At the r2SCAN level, Y₃Ge₂Si₂ [#12] shows a volume of 21 Å³ per atom.
According to PET-OMat-S (machine-learned potential), Fe3Co3Pd [I4mm] has a volume of 12 Å³ per atom.
At the r2SCAN level, Rb4CaCdSn2 [C2/m] shows a volume of 46 Å³ per atom.
At the EAM (force field) level, Co2NiCu [R3m] shows a volume of 11 Å³ per atom.
At the HSE06 level, Zr₃GaO [#63] shows a volume of 17 Å³ per atom.
According to HSE12s, Cu₄Ni [#87] has a volume of 12 Å³ per atom.
According to PET-OMat-S (machine-learned potential), MgHfZn2 [Fm-3m] has a volume of 18 Å³ per atom.
At the r2SCAN level, La₄Pt₆ZnHgSn₈ [#121] shows a volume of 23 Å³ per atom.
At the MACE-MPA-0 (machine-learned potential) level, IrSbTe [#29] shows a volume of 23 Å³ per atom.
At the SevenNet-0 (machine-learned potential) level, La5AgPb3 [P63/mcm] shows a volume of 33 Å³ per atom.
According to r²SCAN+D3(BJ), Hf4VS8Se2 [Cm] has a volume of 22 Å³ per atom.
According to SevenNet-0 (machine-learned potential), Ba2Pb4HfO8 [I4/mmm] has a volume of 20 Å³ per atom.
According to r²SCAN+SOC, RhInBi [#216] has a volume of 23 Å³ per atom.
According to SevenNet-0+D3(BJ) (machine-learned potential), SrCaO4 [C2/m] has a volume of 14 Å³ per atom.
At the PET-OMat-S (machine-learned potential) level, Sc4BiTe2Se [I4/mmm] shows a volume of 25 Å³ per atom.
According to PBEsol, InAl₂NP₂ [#44] has a volume of 18 Å³ per atom.
According to PBEsol, CrIr₂Rh [#119] has a volume of 13 Å³ per atom.
At the PBEsol level, Zn3Cd2S4Se [P1] shows a volume of 22 Å³ per atom.
At the PBEsol level, TlHF₂ [#140] shows a volume of 15 Å³ per atom.
At the PBEsol level, MnPd₃Ga₂ [#123] shows a volume of 14 Å³ per atom.
At the PBEsol level, BSb [#136] shows a volume of 19 Å³ per atom.
According to PET-MAD-S 1.6 (machine-learned potential), Hf3Se4 [P-1] has a volume of 22 Å³ per atom.
According to EAM (force field), Cu₇Ag [#187] has a volume of 13 Å³ per atom.
According to PBEsol, YScTa₂O₈ [#3] has a volume of 12 Å³ per atom.
In the lab, Ti2Ni (Fd-3m) shows a volume of 14.94 Å³/atom (diffraction). According to MEAM (force field), Ti₂Ni [#140] has a volume of 15 Å³ per atom.
According to LDA, Rb₂ScSbTe₄ [#10] has a volume of 34 Å³ per atom.
According to SevenNet-l3i5 (machine-learned potential), Hf₆CN [#149] has a volume of 18 Å³ per atom.
At the PET-OMat-S (machine-learned potential) level, Hf₂ZrVMn₂Si₄ [#8] shows a volume of 15 Å³ per atom.
According to PET-OMat-S (machine-learned potential), MnPt₂Cu₆ [#12] (remark: not the ground state) has a volume of 13 Å³ per atom.
According to PET-OMat-S (machine-learned potential), AgHg₂AlS₄ [#121] has a volume of 24 Å³ per atom.
According to PBEsol, Ti₄WMn₅ [#123] has a volume of 13 Å³ per atom.
According to r2SCAN, In₂GaAl₂As₅ [#12] has a volume of 20 Å³ per atom.